DFT results

| compound | space group | system | method | volume [Å³ per atom] | lab value |
|---|---|---|---|---|---|
| orthorhombic ZnGeN2 | Pna21 | - | r2SCAN meta-GGA | 11.4 | volume 11.40 Å³/atom (diffraction) |
| NbTeOF<sub>7</sub> | Cm | - | r2SCAN+rVV10 | 15.5 | - |
| Sc2Al5Si | P4/mmm | - | r2SCAN+rVV10 | 16.6 | - |
| Ni6GeSi | Fm-3m | - | r2SCAN meta-GGA | 10.7 | - |
| Rb<sub>5</sub>Li<sub>8</sub>Mg<sub>6</sub>H<sub>8</sub>F<sub>17</sub> | Cmmm | - | r2SCAN+rVV10 | 11.2 | - |
| NaCaSnCl5 | Cm | - | r2SCAN+rVV10 | 28.4 | - |
| TiNbO4 | I-4m2 | - | r2SCAN meta-GGA | 12.4 | - |
| IrV<sub>7</sub>O<sub>16</sub> | Imm2 | - | r2SCAN meta-GGA | 10.1 | - |
| NaCd12In | Fm-3c | - | DFT (PBEsol) | 23.2 | - |
| MgGaTiN<sub>3</sub> | Cc | - | r2SCAN meta-GGA | 12.1 | - |
| antimony phosphate | P2<sub>1</sub>/m | - | r2SCAN+rVV10 | 13.4 | - |
| ZnHf<sub>2</sub>Se<sub>4</sub> | Fd-3m | - | r2SCAN meta-GGA | 23.2 | - |
| Mg<sub>3</sub>Nb<sub>2</sub>O<sub>8</sub> | C2/m | - | r2SCAN meta-GGA | 11.8 | - |
| CuHg<sub>2</sub>GaS<sub>4</sub> | I-4 | - | r2SCAN meta-GGA | 22.0 | - |
| PbHfGeO<sub>5</sub> | P-1 | - | r2SCAN meta-GGA | 14.0 | - |
| KCa4(AsO4)3 | C2/c | - | r2SCAN meta-GGA | 14.5 | - |
| Cu<sub>2</sub>Ti<sub>3</sub>Nb<sub>2</sub>O<sub>12</sub> | P-1 | spin-paired calculation | HSE06 hybrid DFT | 12.2 | - |
| Sc<sub>2</sub>MoC<sub>2</sub>Se | P-3m1 | - | r2SCAN meta-GGA | 13.7 | - |
| Zr<sub>3</sub>B<sub>3</sub>N | R-3m | - | r2SCAN meta-GGA | 11.8 | - |
| beryllium silicon nitride | P-4m2 | - | HSE06 hybrid DFT | 8.2 | BeSiN2 (Pna21): volume 8.36 Å³/atom (diffraction) |
| orthorhombic Ga2TcGe | Cmce | - | r2SCAN+rVV10 | 18.1 | - |
| Na<sub>2</sub>NiSnO<sub>4</sub> | P2/m | - | r2SCAN+U | 11.2 | - |
| rhombohedral perovskite mercury titanate | R3c | - | r2SCAN meta-GGA | 11.5 | - |
| Sc2RhN | P4mm | - | DFT (PBEsol) | 13.8 | - |